Calculated properties

compound; symmetry; case; method; remark; result; observed
8H-zinc sulfide; -; -1.5% uniaxial strain parallel to [0001]; Stillinger-Weber (force field); -; "strain energy 0.896 meV atom⁻¹; uniaxial stress (tension positive) -1.039 GPa"; -
VNbN; P3m1; -; DFT-PBEsol; -; ΔHf -0.95 eV/atom; -
CoNi7Al8; Pmmm; -; DFT-PBE; -; theoretical bandgap 0.00 eV; -
La₂FeTiO₆ (lanthanum iron titanium oxide); P4/mmm; constrained to the La₂FeAlO₆ lattice; DFT-PBE; -; "average nearest-neighbor distance 2.073 Å; mean distance d_avg of the 6 nearest atoms from the Ti site 1.916 Å"; -
Al₄TeSe₂S; -; atomically thin sheet, uniaxial strain εyy = +4%, y in-plane and ⊥ shortest lattice vector; DFT-r2SCAN; doubtful; EA 3.83 eV; -
cubic Rb₃Bi; Fm3̄m; -; LDA (VWN); -; average DOS within approximately ±0.2 eV of the Fermi level 0.033 states/eV per atom; -
V2AlC MAX phase; P63/mmc; +2% biaxial strain in the (0001) plane; DFT-PBE; -; theoretical bandgap 0.00 eV; unstrained V2AlC (MAX phase, P63/mmc): band gap 0 eV (a metal, no gap)
sodium chloride; -; P = 3 GPa; DFT-r2SCAN; -; "a-axis lattice constant 5.425 Å; theoretical density 2.432 g/cm^3; average nearest-neighbor distance 2.712 Å; shortest Na–neighbor distance in the first coordination shell 2.712 Å; longest center-to-vertex distance in the Na coordination polyhedron 2.712 Å; relative change in volume ΔV/V0 -8.421 %"; "NaCl (halite, Fm-3m) at ambient pressure: density 2.17 g/cm³ (from specific gravity); NaCl (rock salt, Fm-3m) at ambient pressure: a = 5.628 Å (native rock salt, trace KCl)"
delta-GaSe; P63mc; +1% uniaxial strain along [11-20]; HSE06@PBE; -; theoretical minimum direct band gap 1.597 eV; GaSe (P63mc): band gap 3.0 eV (film, 2 layers, 77 K, scanning tunnelling spectroscopy)
HfPtS₂Se₂; P2/m; -; PBE+D3(BJ); -; hole effective mass mh* harmonically averaged over directions 0.510 m_0; -
Mn2CoNi; Pmmm; -1% biaxial strain in the (001) plane; PET-OMat-S (machine-learned potential); -; V/N 10.5 Å³/atom; -
Cs₄BiTaCl₁₂ (cesium bismuth tantalum chloride); R3̄m; (0001) biaxial strain, ε∥ = +1%, ε⊥ = 0; PET-MAD-S 1.6+D3(BJ) (machine-learned potential); -; "strain energy 0.506 meV atom⁻¹; direction-averaged in-plane stress σip (positive for tension) 0.247 GPa"; -
RbHg₂AsSe; I4̄m2; -; DFT (LDA); -; ΔHf -0.29 eV/atom; -
ordered AlAs₀.₇₅Sb₀.₂₅; Cm; +1.5% (010) biaxial strain; DFT-PBEsol; -; minimum optical phonon frequency ω_min at the Γ point (imaginary modes negative) 59.30 cm⁻¹; -
Ba₃Zr₂TiO₉ (barium zirconium titanium oxide); P4/mmm; -; rigid-ion Morse (force field); -; V/N 14.2 Å³/atom; -
intermetallic FeNi₇; C2/m; -; EAM (force field); -; minimum optical phonon frequency ω_min at the Γ point (imaginary modes negative) 131.2 cm⁻¹; -
MoSeTe; P6̄m2; -; SevenNet-0+D3(BJ) (machine-learned potential); -; ΔHf -0.52 eV/atom; -
Na₆S₅O; P31m; (0001) biaxial strain, ε∥ = -1.5%, ε⊥ = 0; DFT-PBEsol; -; "strain energy 2.262 meV atom⁻¹; direction-averaged in-plane stress σip (positive for tension) -1.110 GPa"; -
NaLaTi2O6; Amm2; -2.4% biaxial strain in the (010) plane; DFT-PBEsol; -; V/N 11.2 Å³/atom; -
intermetallic Au₂Cu₂InSn; I4mm; [110]–[001] shear strain: +2.25%; DFT-r2SCAN; -; "average DOS within approximately ±0.2 eV of the Fermi level 0.289 states/eV per atom; strain energy 1.057 meV atom⁻¹; shear stress σs 0.838 GPa"; -
Ga2AsP; P21/m; -; HSE06@PBE; -; theoretical minimum direct band gap 1.043 eV; GaP0.5As0.5 (alloy, F-43m): smallest direct gap 2.04 eV (polycrystal, 1e+17 carriers per cm³, 300 K, electroreflectance)
cadmium sulfide; P3m1; +3% (0001) biaxial strain; DFT-PBEsol; -; "hole effective mass mh* harmonically averaged over directions 0.326 m_0; strain energy 12.81 meV atom⁻¹; direction-averaged in-plane stress σip (positive for tension) 2.878 GPa"; unstrained CdS (wurtzite, P63mc): hole mass 0.8 m_e
Pt₄GePb; P6̄m2; -; PET-MAD-S 1.6 (machine-learned potential); without LO-TO splitting; highest phonon wavenumber at q = 0 (without LO–TO splitting) 188 cm⁻¹; -
hexagonal close-packed lithium; -; [112̄0]–[11̄00] shear strain: +1.8%; PET-OMat-S (machine-learned potential); -; minimum optical phonon frequency ω_min at the Γ point (imaginary modes negative) 105.0 cm⁻¹; -